Crystal & Space group & Case & lab value & Theory & Remark & Result \\
\hline
In$_{4}$S$_{3}$Te$_{3}$ & C2/m, monoclinic & - & - & rVV10 & - & ΔH$_{f}$ -0.37 eV atom⁻¹ \\
rutile GeO$_{2}$ & - & under uniaxial strain of +0.8% in the [100] direction & unstrained GeO2 (P42/mnm): volume 9.21 Å³/atom (diffraction) & rigid-ion Morse (force field) & - & average volume per atom 9.4 Å^3/atom \\
Ti3Nb2Cu5 & P3m1 & at 10 GPa & - & DFT-r2SCAN & doubtful: the average over energy may be far from the value at the Fermi level itself, and can even change the other way & DOS within ~0.2 eV of E$_{F}$ 0.858 states/eV per atom \\
CuInI$_{4}$ & P2/m, monoclinic & - & - & PBE+D3(BJ) & - & compression modulus 21 GPa \\
K$_{3}$SI & R3, rhombohedral & - & - & DFT-PBE & - & calculated smallest valence-to-conduction band gap at the same k-point 1.787 eV \\
cubic CdIn$_{2}$S$_{4}$ & - & - & electron mass 0.18 m_e & mBJ & - & effective mass of electrons 0.21 mₑ \\
Au$_{2}$PbSnO$_{4}$ & P-3m1, trigonal & pressurized to 10 GPa & - & MACE-MPA-0 (machine-learned potential) & - & average volume per atom 15.5 Å^3/atom \\
TaSb$_{2}$VO$_{10}$ & Amm2, orthorhombic & - & - & DFT-PBE & doubtful: it includes the strain energy of another functional's geometry & ΔH$_{f}$ -1.76 eV atom⁻¹ \\
AlB$_{7}$P$_{8}$ & Pmm2, orthorhombic & - & - & r2SCAN+D3(BJ) & - & ΔH$_{f}$ 0.01 eV atom⁻¹ \\
CaHF & F-43m & - & - & DFT-PBEsol & - & hole conductivity effective mass (directional harmonic mean) 2.117 mₑ \\
NiS$_{3}$ & Pmmm, orthorhombic & - & - & PET-OMat-S (machine-learned potential) & - & average volume per atom 14.5 Å^3/atom \\
CaMgTi$_{2}$O$_{6}$ & I-42m, tetragonal & - & - & MACE-MPA-0 (machine-learned potential) & - & ΔH$_{f}$ -3.07 eV atom⁻¹ \\
ZrTiSn$_{2}$Te$_{8}$ & P2/m, monoclinic & - & - & DFT (LDA) & - & average volume per atom 28.9 Å^3/atom \\
RhCu & Cmmm & - & - & DFT (LDA) & - & average volume per atom 12.5 Å^3/atom \\
SrSc$_{2}$TiO$_{6}$ & R32, rhombohedral & - & - & DFT-PBEsol & - & effective mass of electrons 1.06 mₑ \\
Pb$_{2}$MgS$_{2}$Se & P-3m1, trigonal & ε$_{biax}$ = +3% in the (0001) plane & - & SevenNet-l3i5 (machine-learned potential) & without LO-TO splitting & top zone-centre optical mode 224 cm⁻¹ \\
TaNb3O8 & Pmmm & -1% biaxial strain in the (010) plane & - & SevenNet-0 (machine-learned potential) & - & E$_{strained}$ − E$_{unstrained}$ 3.676 meV atom⁻¹; average in-plane stress (tensile positive) -4.979 GPa \\
Li$_{3}$OCl & Pm-3m, cubic & - & - & DFT-r2SCAN & - & minimum optical phonon frequency ω$_{min}$ at the Γ point (imaginary modes negative) 158.0 cm⁻¹ \\
RhCo$_{3}$ & P-6m2, hexagonal & - & - & rSCAN & - & net magnetization 1.55 μB per atom \\
NaSn$_{3}$ & Pm-3m, cubic & under uniaxial strain of -1.2% in the [001] direction & - & DFT-r2SCAN & doubtful & average electron speed at the Fermi level 7.431 10⁵ m/s \\
In$_{2}$Ga$_{3}$YN$_{6}$ & P3m1, trigonal & ε$_{biax}$ = -1.5% in the (0001) plane & - & DFT-PBEsol & - & E$_{strained}$ − E$_{unstrained}$ 5.439 meV atom⁻¹; average in-plane stress (tensile positive) -4.174 GPa \\
V$_{3}$Mn$_{3}$Sn$_{2}$ & Pm, monoclinic & pressurized to 5 GPa & - & DFT-r2SCAN & doubtful & DOS within ~0.2 eV of E$_{F}$ 0.663 states/eV per atom; degree of spin polarisation around E$_{F}$ 11.75 %; maximum site-projected spin moment 2.662 Bohr magnetons \\
PbSnSeTe & R3m, rhombohedral & ε$_{biax}$ = -2.4% in the (0001) plane & - & PET-OMat-S (machine-learned potential) & - & E$_{strained}$ − E$_{unstrained}$ 6.040 meV atom⁻¹; average in-plane stress (tensile positive) -1.231 GPa \\
KLaRu2O6 & Amm2 & +3.6% biaxial strain in the (001) plane & - & DFT-r2SCAN & - & calculated E$_{g}$ 0.00 eV \\
3C-Ag & - & uniaxial ε_[110] = +3.6%, ε$_{⊥}$ = 0 & - & PET-OMAD-S (machine-learned potential) & - & E$_{strained}$ − E$_{unstrained}$ 9.901 meV atom⁻¹; uniaxial stress (+ tensile, − compressive) 5.112 GPa \\
Sr$_{2}$InNbO$_{6}$ & Fm-3m, cubic & - & - & PBE0 & - & calculated E$_{g}$ 6.08 eV \\
InBNP & P3m1, trigonal & - & - & DFT-PBEsol & - & elastic modulus C$_{44}$ 48.91 GPa; Poisson's ratio (Voigt–Reuss–Hill average) 0.263; speed of sound (longitudinal, polycrystalline) 6.787 km s⁻¹; v$_{t}$ (polycrystal) 3.848 km s⁻¹; θ$_{D}$^el 532.2 K \\
SnSeTe & P3m1 & +1% biaxial strain in the (0001) plane & - & DFT (LDA) & - & DOS within ~0.2 eV of E$_{F}$ 0.518 states/eV per atom; average electron speed at the Fermi level 7.667 10⁵ m/s \\
Ag$_{12}$Sn$_{3}$Sb & Pmm2, orthorhombic & - & - & PET-OMat-S (machine-learned potential) & - & compression modulus 74 GPa \\
MgZnW$_{2}$O$_{8}$ & P2, monoclinic & - & - & GW (G0W0 from PBEsol) & - & calculated smallest valence-to-conduction band gap at the same k-point 4.715 eV \\
Sn$_{2}$BiTaO$_{6}$ & Fm-3m, cubic & - & - & DFT-r2SCAN & - & calculated smallest valence-to-conduction band gap at the same k-point 0.850 eV \\
Ga$_{4}$Sb$_{3}$N & P-43m, cubic & - & - & DFT-PBEsol & - & average volume per atom 23.3 Å^3/atom \\